Compound	Symmetry	lab value	Theory	Cell volume per atom [Å3/atom]
NSe4SrV3	Pmmn	-	r2SCAN meta-GGA	20
Ta5Ga2P	I4/mcm	-	r2SCAN meta-GGA	16
GaHgISeTe	Cm	-	r2SCAN+rVV10	32
wurtzite BeO	-	volume 6.90 Å³/atom (diffraction)	r2SCAN meta-GGA	7
Ba3Mn3O7	Cc	-	r2SCAN meta-GGA	15
AuMgO3Y	P21/c	-	r2SCAN meta-GGA	14
CoIn3Pd2	P-3m1	-	DFT (PBEsol)	16
NbSn2	I4/mcm	NbSn2 (Fddd): volume 22.19 Å³/atom (diffraction)	r2SCAN+rVV10	22